{"compound": "tetragonal platinum gallium phosphide Pt5GaP", "space_group": "P4/mmm", "system": "-1.5% uniaxial strain along [110]", "method": "r2SCAN+SOC", "cell volume per atom [Å³/atom]": 15.0}
{"compound": "tetragonal barium manganese tin germanide Ba4Mn4Sn3Ge", "space_group": "I4mm", "method": "MACE-MPA-0 (machine-learned potential)", "remark": "not the ground state", "cell volume per atom [Å³/atom]": 29.8}
{"compound": "rhombohedral Li3NbS3Te", "space_group": "R3m", "system": "-2% biaxial strain in the (0001) plane", "method": "DFT-PBEsol", "cell volume per atom [Å³/atom]": 28.1}
{"compound": "orthorhombic intermetallic YNi4Al", "space_group": "Cmmm", "method": "hybrid DFT (HSE06)", "cell volume per atom [Å³/atom]": 13.8}
{"compound": "La4SnSe3", "space_group": "I4/mmm", "method": "HISS", "cell volume per atom [Å³/atom]": 30.2}
{"compound": "HfAg2In", "space_group": "P2/m", "method": "hybrid DFT (HSE06)", "cell volume per atom [Å³/atom]": 20.1}
{"compound": "orthorhombic Ag2CdPbS2Se2", "space_group": "Fmm2", "method": "PET-OMAD-S (machine-learned potential)", "cell volume per atom [Å³/atom]": 26.2}
{"compound": "La4PAsSb2", "space_group": "P2/m", "system": "+1% uniaxial strain along [001]", "method": "PET-OMat-S (machine-learned potential)", "cell volume per atom [Å³/atom]": 31.8}
{"compound": "AgGeSeS2", "space_group": "C2/m", "system": "+1.5% biaxial strain in the (001) plane", "method": "r2SCAN+D3(BJ)", "cell volume per atom [Å³/atom]": 23.3}
{"compound": "L10 FePt", "space_group": "P4/mmm", "system": "at 12 GPa", "observed": "FePt (P4/mmm) at ambient pressure: volume 13.80 Å³/atom (diffraction)", "method": "DFT (LDA)", "cell volume per atom [Å³/atom]": 12.5}
{"compound": "tetragonal Au2ZnGeTe4", "space_group": "I-4", "method": "DFT (r2SCAN)", "cell volume per atom [Å³/atom]": 29.9}
{"compound": "orthorhombic Ta2MoAsP2", "space_group": "Amm2", "method": "DFT (r2SCAN)", "cell volume per atom [Å³/atom]": 15.9}
{"compound": "cubic intermetallic V2Rh", "space_group": "Fd-3m", "method": "PET-OMat-S (machine-learned potential)", "cell volume per atom [Å³/atom]": 13.5}
{"compound": "orthorhombic Cs2V2Br5Cl", "space_group": "Amm2", "method": "DFT-PBEsol", "remark": "not the ground state", "cell volume per atom [Å³/atom]": 30.2}
{"compound": "BeCu2SnSe2S2", "space_group": "C2", "method": "r2SCAN+SOC", "cell volume per atom [Å³/atom]": 19.9}
{"compound": "orthorhombic magnesium cadmium platinum oxide MgCdPtO4", "space_group": "Imma", "method": "DFT-PBEsol", "cell volume per atom [Å³/atom]": 12.1}
{"compound": "Bi2S3", "space_group": "R-3c", "observed": "Bi2S3 (Pnma): volume 24.91 Å³/atom (diffraction)", "method": "DFT-PBEsol", "cell volume per atom [Å³/atom]": 27.2}
{"compound": "Zn3InAl", "space_group": "P63mc", "method": "PET-OMat-S (machine-learned potential)", "cell volume per atom [Å³/atom]": 18.2}
{"compound": "tetragonal silver gold aluminum selenide AgAuAl2Se4", "space_group": "I-4", "method": "PET-OMat-S (machine-learned potential)", "cell volume per atom [Å³/atom]": 25.1}
{"compound": "trigonal SnGeSi", "space_group": "P-3m1", "system": "+3% biaxial strain in the (0001) plane", "method": "DFT (r2SCAN)", "cell volume per atom [Å³/atom]": 26.9}
{"compound": "monoclinic intermetallic LaYBi2", "space_group": "C2/m", "method": "SOGGA", "cell volume per atom [Å³/atom]": 32.3}
{"compound": "tetragonal intermetallic LuIn2Al", "space_group": "P4/mmm", "method": "hybrid DFT (HSE06)", "cell volume per atom [Å³/atom]": 22.2}
{"compound": "rhombohedral mercury magnesium sulfide Hg4MgS5", "space_group": "R-3m", "method": "DFT (r2SCAN)", "cell volume per atom [Å³/atom]": 20.4}
{"compound": "trigonal SnSiGe2", "space_group": "P3m1", "system": "+4.5% uniaxial strain along [1-100]", "method": "DFT (LDA)", "cell volume per atom [Å³/atom]": 24.4}